Calculated properties

1. O₁₁Se₂V₂ (space group C2/c): PBE+U average volume per atom 14.3 A^3/atom
2. hcp hafnium metal (space group P6₃/mmc), +1.5% biaxial strain in the (10-10) plane: DFT (PBE) average volume per atom 23.0 A^3/atom [lab value: unstrained Hf (P63/mmc): volume 22.38 Å³/atom (diffraction)]
3. LiO₆RbTa₂ (space group Pmm2): MACE-MPA-0 (machine-learned potential) average volume per atom 13.3 A^3/atom
4. AgNbO3 (space group P4/mbm), +2% biaxial strain in the (001) plane: DFT (PBEsol) average volume per atom 12.3 A^3/atom [lab value: unstrained AgNbO3 (Pbcm): volume 12.15 Å³/atom (292 K, diffraction)]
5. monoclinic InSe (space group C2/m): PBE+D3(BJ) average volume per atom 25.7 A^3/atom
6. orthorhombic sodium fluoborate, +1% biaxial strain in the (001) plane: DFT (LDA) average volume per atom 10.7 A^3/atom [lab value: unstrained NaBF4 (Cmcm): volume 12.11 Å³/atom (diffraction)]
7. B₂NP (space group Cm): PBEsol+D3(BJ) average volume per atom 9.4 A^3/atom
8. cubic caesium cadmium chloride (space group Pm-3m): DFT (PBE) average volume per atom 30.2 A^3/atom [lab value: volume 28.12 Å³/atom (diffraction)]
9. LaMn3Si2 (space group P6/mmm), spins alternating (0001) planes: DFT (PBEsol) average volume per atom 15.1 A^3/atom
10. Cd₆HgTe₇ (space group R3m), +1.5% uniaxial strain along [0001]: Stillinger-Weber (force field) average volume per atom 34.2 A^3/atom
11. ordered GaTe₀.₅Se₀.₅ (space group P-3m1), +2% biaxial strain in the (0001) plane: MACE-MPA-0+D3(BJ) (machine-learned potential) average volume per atom 27.8 A^3/atom
12. NiAs-type nickel bismuthide: DFT (LDA) average volume per atom 18.3 A^3/atom
13. WPb2 (space group P6222), at 0.5 GPa: PET-OMAD-S (machine-learned potential) average volume per atom 21.6 A^3/atom
14. ordered Mo₀.₅W₀.₅ (space group P4/mmm): DFT (PBEsol) average volume per atom 15.8 A^3/atom
15. CHfP₃Ti₃ (space group R3m): DFT (PBE) average volume per atom 14.7 A^3/atom
16. Cd3S2Se (space group Cm): MACE-MPA-0 (machine-learned potential) average volume per atom 27.6 A^3/atom
17. ordered Hf₀.₂₅Ti₀.₇₅Si (space group Pm): PET-OMat-S (machine-learned potential) average volume per atom 15.5 A^3/atom
18. HgPbS₂ (space group R-3m): PBEsol+D3(BJ) average volume per atom 22.1 A^3/atom
19. As₃Fe₂Mn₃Ru (space group Amm2), -0.8% uniaxial strain along [100]: PET-OMat-S (machine-learned potential) average volume per atom 13.6 A^3/atom
20. rock-salt lithium bromide, at 5 GPa: RPBE average volume per atom 18.9 A^3/atom [lab value: LiBr (Fm-3m) at ambient pressure: volume 20.81 Å³/atom (diffraction)]
21. rock-salt scandium monobismuthide, -0.5% uniaxial strain along [111]: DFT (r2SCAN) average volume per atom 27.1 A^3/atom
22. boron nitride (space group P-6m2): GFN1-xTB (tight binding) average volume per atom 9.3 A^3/atom [lab value: BN (F-43m): volume 5.91 Å³/atom (diffraction)]
23. ordered ZnS₀.₅Se₀.₅ (space group P3m1), at 0.5 GPa: DFT (PBEsol) average volume per atom 20.7 A^3/atom
24. CuW (space group Cmme): DFT (PBEsol) average volume per atom 13.9 A^3/atom